BaRh2B2 [I4/mmm], wavelength: 633, thickness: 10 by PBEsol → minimum plasma frequency over polarization directions 2.56 eV, middle principal plasma frequency normalised by the highest 1, R(633 nm) 39 %, LSPR quality factor −ε′/ε″ (λ = 633 nm) 0.00, lightness in CIE L*a*b* colour space 69, colour coordinate a* -2
RbZrSe2 [R-3m] by r2SCAN+rVV10 → current spin polarization (I_maj − I_min)/(I_maj + I_min) 0.0 %, root mean square Fermi velocity 5.10 10⁵ m/s, lowest intraband plasma frequency over all polarization directions 1.03 eV, ρ × λ 22.0 10⁻¹⁶ Ω m², resistivity times electron mean free path along the axis where the product is smallest 15.2 10⁻¹⁶ Ω m², ρλ along the worst axis 228.4 10⁻¹⁶ Ω m²
ordered Ta0.5Nb0.5B2 [P6/mmm] by r2SCAN, from the Fermi surface → average Drude plasma frequency 8.74 eV
MoGeSi [P4/nmm] by r2SCAN → E_hull (compound itself excluded from the hull) -6 meV atom⁻¹, density of states at the Fermi level 0.12 per eV per atom
LaPaO4 [I41/amd] by r2SCAN, of the electrons alone, at long wavelengths → RI 2.274, linear birefringence 0.033
MoCoP [Pnma] by r2SCAN → density 8.61 g/cm3, E_hull (compound itself excluded from the hull) -84 meV atom⁻¹, cohesive energy (E_coh) 5.14 eV/atom, density of states at the Fermi level 0.36 per eV per atom
Be2Th3Si2O4 [I4/mmm] by r2SCAN → magnetic moment per atom 0.00 Bohr magnetons per atom
thorium monosilicide [Fm-3m] by r2SCAN → ρph(300 K) along the best-conducting direction (r2SCAN) 31.18 micro-ohm cm, r2SCAN electrical resistivity anisotropy ratio (max/min) 1, ρph(77 K) from Ziman's formula with r2SCAN 3.86 micro-ohm cm, r2SCAN relative temperature coefficient of the electron-phonon resistivity, d(ln ρ)/dT, at room temperature 0.38 % per K, Drude relaxation time at room temperature (r2SCAN) 53.8 fs, r2SCAN plasma frequency 1.71 eV
Li2CdSe2 [R3m] by r2SCAN+rVV10 → hot-electron energy loss rate due to polar optical phonons 1.863 eV/ps, hot-electron polar optical phonon emission time 15.5 fs, hot-electron effective mass 0.196 mₑ, hot-hole cooling rate due to polar phonons 4.126 eV/ps, inverse POP emission rate of hot holes 7.0 fs, hot-hole effective mass mh* 1.086 mₑ
copper(II) sulfide [R-3m] by r2SCAN+rVV10 → atomic volume 17.0 Å3/atom; vs measured: CuS (P63/mmc): volume = 16.82 Å³/atom (55 K, diffraction)
Rb2MgSnCl6 [P21] by r2SCAN+rVV10 → magnetic moment per atom 0.00 Bohr magnetons per atom
NaW2O6 [I4/mmm] by PBEsol → density 7.20 g/cm3, density of states at the Fermi level 0.15 per eV per atom